crystal  symmetry  case  theory  remark  calculated band gap [eV]  lab value
Mg2SnSiN4  Pc  -  HSE06@PBE  doubtful: the k-points may have missed a band edge, or a crossing of bands  3.53  -
MnBi2Te4  R-3m  sheet, 1 layer  LDA  -  0.35  MnBi2Te4 (R-3m): band gap 0.06 eV (film, 2 layers, 7 eV laser ARPES)
orthorhombic tridymite (silica)  C222_1  (110) face, film thickness 13.1 Å  HSEsol  -  3.17  bulk SiO2 (phase not stated): band gap 9.0 eV (indirect)
(10-10) wurtzite aluminum antimonide surface  -  film thickness 15.1 Å  PBE+D2  -  0.97  bulk AlSb (F-43m): band gap 1.6 eV (300 K)
orthorhombic-I zirconia  -  -  PBE0@PBE  -  6.27  ZrO2 (phase not stated): band gap 5.8 eV (indirect)
Mn2NiAg  P4/mmm  (110) surface, 4.1 Å film  PBE  -  0.00  -
HfC  P63mc  (11-20) surface, 7.6 Å film  LDA  -  0.00  -
(001) PtSn4 surface  Ccce  film thickness 9.8 Å  LDA  -  0.00  bulk PtSn4 (orthorhombic PtSn4 type, Ccce): band gap 0 eV (metallic, no gap)
(111) cuprite-type silver oxide surface  Pn-3m  film thickness 8.0 Å  HSE06+D3(BJ)-ATM  -  1.59  Ag2O (Pn-3m): band gap 1.46 eV (p-type)
ZrTiO4 (zirconium titanate)  Pmc2_1  (110) face, film thickness 3.6 Å  PBE  -  3.65  bulk ZrTiO4 (alloy, Pbcn): band gap 3.65 eV (diffuse reflectance at room temperature)
Si3GeC4  P-43m  -  PBE0  -  3.27  -
TiSi2 (titanium disilicide)  -  (001) film, approximately 9 Å thick, with Hf on the outermost Ti sites  LDA  -  0.00  -
Li2HfO3 (lithium hafnate)  C2/c  -  HSE06@PBE  -  6.25  -
InGaSc2O6  Cm  -  r2SCAN  -  3.79  -
Ni3RuGeSi  Pmn2_1  -  PBE  -  0.00  -
Janus SnSSe  P3m1  -  HSE06@PBE  -  1.40  SnSSe (alloy, P-3m1): band gap 1.59 eV (nanostructure, diffuse reflectance)
CaSr3  Pm-3m  (111) surface, 13.6 Å film  PBEsol  -  0.00  -
Ge4TeSe3  R3m  -  PBEsol0  -  1.36  -
Rb2O (rubidium oxide)  R-3m  (10-11) face, film thickness 18.2 Å  HSE06@PBE  -  1.55  -
TaPO5  P4/nmm  -  WC  -  3.54  -
TiGe2 (titanium digermanide)  -  (001) film, approximately 11 Å thick, with Nb on the outermost Ti sites  PBE  -  0.00  -
ZnSe (zinc selenide)  -  (10-10) film, approximately 14 Å thick, with Te on the outermost Se sites  HSE06@PBE  -  1.87  -
Al4SbAs2P  P-42m  -  PBEsol  -  0.54  -
wolframite InTaO4  P2/c  (001) surface, 5.2 Å film  r2SCAN+rVV10  -  3.39  -